Computed values

CrMn3Te8 [R-3m]
functional: N12-SX
net spin moment: 0.96 Bohr magnetons per atom

B6As5Sb [#6], -3% biaxial strain in the (100) plane, other dimensions held
functional: HSE06
average nearest-neighbor distance: 2.027 Å
minimum distance from As to its nearest neighbors: 2.004 Å
longest As–neighbour distance in the first coordination sphere: 2.094 Å

Hf2InTe4 [P2/m], +1% uniaxial strain along [010]
functional: SCAN+rVV10
density of states N(E) averaged over approximately EF ± 0.2 eV: 0.401 states/eV per atom

TlNaBi2Ti4O12 [#38]
functional: HSE06
E_form: -2.43 eV atom⁻¹

Ba2LaNbO6 [C2/m], +3% uniaxial strain along [010]
functional: PBEsol
mean atomic volume: 16.0 Å³ per atom
observed: unstrained Ba2LaNbO6 (C2/m): volume 16.10 Å³/atom (diffraction)

UB12 [#225]
functional: r2SCAN-L
E_form: -0.28 eV atom⁻¹
observed: formation enthalpy -433.2 kJ/mol (298 K)

MgSbTe2I [C2/m]
functional: r2SCAN
elastic-constant Debye temperature TD: 172.6 K

WSnS4 [Cm]
functional: vdW-DF3-opt2
density of states N(E) averaged over approximately EF ± 0.2 eV: 0.332 states/eV per atom

AuSi4Sb2 [#12]
functional: r2SCAN+SOC
density of states N(E) averaged over approximately EF ± 0.2 eV: 0.296 states/eV per atom

ZnP2 [Pna21]
functional: LAK
remark: doubtful: it includes the strain energy of another functional's geometry
E_form: -0.38 eV atom⁻¹
observed: ZnP2 (phase not stated): formation enthalpy -101.7 kJ/mol (298 K)

Ta2MoOs [#225], +4.5% biaxial strain in the (111) plane, other dimensions held
functional: PBEsol
calculated band gap: 0.00 eV

orthorhombic Ti3Sn, at 12 GPa
functional: r2SCAN
density of states N(E) averaged over approximately EF ± 0.2 eV: 0.772 states/eV per atom

Rh4P4Se3S [R3]
functional: HLE16
harmonic average of the effective mass of holes over crystal directions: 0.380 mₑ

VHf3S4Te4 [#156], +3.6% shear strain between [11-20] and [0001]
functional: LDA
density of states N(E) averaged over approximately EF ± 0.4 eV: 0.432 states/eV per atom
degree of spin polarisation around EF: 19.12 %
largest local spin magnetic moment μ_spin: 0.906 Bohr magnetons

BaCuSO [#47]
functional: PBEsol+DMFT
maximum long-time d-shell magnetic moment in the paramagnetic phase: 0.006 Bohr magnetons
largest instantaneous d-electron local moment: 0.365 Bohr magnetons
mass enhancement m*/m: 1.001

NbWS2Se2 [#6], +1.6% biaxial strain in the (001) plane, other dimensions held
functional: rev-vdW-DF2
density of states N(E) averaged over approximately EF ± 0.4 eV: 0.392 states/eV per atom
strain energy: 6.710 meV per atom
⟨σ∥⟩ (tension positive): 3.459 GPa